Simulation summary

We ran DFT (r2SCAN) on TiTaNb₂Ru₈ in R3m and found that its ρ is 11.04 g/cm^3, its mean distance to the closest neighbouring atom is 2.673 angstrom, its a-axis lattice constant is 5.069 angstrom, its c-axis lattice parameter is 24.82 angstrom and its mean distance between the ruthenium site and the 6 closest atoms is 2.534 angstrom.
We ran DFT (PBEsol) on Pb₂SnNbO₆ in P4/mmm and found that its ρ is 8.889 g/cm^3, its mean distance to the closest neighbouring atom is 2.184 angstrom, its a-axis lattice constant is 5.760 angstrom, its c-axis lattice parameter is 4.065 angstrom and its mean distance between the tin site and the 6 closest atoms is 2.061 angstrom.
We ran DFT (PBEsol) on ScGaN2 in Imma and found that its ρ is 5.721 g/cm^3, its mean distance to the closest neighbouring atom is 2.146 angstrom, its a-axis lattice constant is 6.209 angstrom, its length of lattice vector b is 8.676 angstrom and its c-axis lattice parameter is 6.150 angstrom.
When CrN (Fm-3m) is measured, the density is 6.14 g/cm³ (cubic, theoretical) and a = 4.15 Å (cubic rock salt, 300 K). We ran DFT (PBEsol) on rock-salt CrN (remark: not the ground state) and found that its ρ is 6.588 g/cm^3, its mean distance to the closest neighbouring atom is 2.026 angstrom, its a-axis lattice constant is 4.052 angstrom and its mean distance between the chromium site and the 6 closest atoms is 2.026 angstrom.
When NaLaTi2Se6 in P4/mmm is calculated with DFT (PBEsol), the ρ is 5.067 g/cm^3, the mean distance to the closest neighbouring atom is 2.652 angstrom, the a-axis lattice constant is 4.941 angstrom, the c-axis lattice parameter is 9.818 angstrom and the mean distance between the selenium site and the 2 closest atoms is 2.475 angstrom.
Measurements on TiPtSi (Pnma) find a = 6.336, b = 3.802, c = 7.337 Å (powder XRD, on the paper's own axes). When TiPtSi in Pnma is calculated with DFT (PBEsol), the ρ is 10.32 g/cm^3, the mean distance to the closest neighbouring atom is 2.463 angstrom, the a-axis lattice constant is 6.303 angstrom, the length of lattice vector b is 3.778 angstrom, the c-axis lattice parameter is 7.327 angstrom and the mean distance between the titanium site and the 15 closest atoms is 2.934 angstrom.
We ran PBE+D3(BJ) on BiTaPI in P3m1 and found that its ρ is 9.426 g/cm^3, its mean distance to the closest neighbouring atom is 2.841 angstrom, its a-axis lattice constant is 3.510 angstrom, its c-axis lattice parameter is 27.13 angstrom and its first-shell ⟨d⟩ at the Ta site is 2.639 angstrom.
We ran DFT (PBEsol) on PbSc₂SnO₆ in R32 and found that its ρ is 6.576 g/cm^3, its mean distance to the closest neighbouring atom is 2.040 angstrom, its a-axis lattice constant is 5.639 angstrom, its c-axis lattice parameter is 14.08 angstrom and its mean distance between the scandium site and the 6 closest atoms is 2.112 angstrom.
We ran DFT (PBEsol) on PtCoGeSi in P2₁/m and found that its ρ is 10.71 g/cm^3, its mean distance to the closest neighbouring atom is 2.341 angstrom, its a-axis lattice constant is 5.261 angstrom, its length of lattice vector b is 3.476 angstrom, its c-axis lattice parameter is 6.013 angstrom and its β (conventional cell) is 90.43 deg.
We ran DFT (PBE) on TaSi₄C₅ in R3m and found that its ρ is 5.205 g/cm^3, its mean distance to the closest neighbouring atom is 1.922 angstrom, its a-axis lattice constant is 3.142 angstrom, its c-axis lattice parameter is 39.55 angstrom and its mean distance between the tantalum site and the 4 closest atoms is 2.076 angstrom.
Measurements on KNiF3 (perovskite, Pm-3m) find a density of 3.99 g/cm³. We ran DFT (PBEsol) on KNiF₃ in I4/mcm (remark: not the ground state) and found that its ρ is 4.012 g/cm^3, its mean distance to the closest neighbouring atom is 2.162 angstrom, its a-axis lattice constant is 5.658 angstrom, its c-axis lattice parameter is 8.004 angstrom and its mean distance between the nickel site and the 6 closest atoms is 2.001 angstrom.
We ran DFT (PBE) on La₂AuZn in P4/mmm and found that its ρ is 8.340 g/cm^3, its mean distance to the closest neighbouring atom is 3.268 angstrom, its a-axis lattice constant is 3.794 angstrom, its c-axis lattice parameter is 7.471 angstrom and its mean distance between the gold site and the 8 closest atoms is 3.270 angstrom.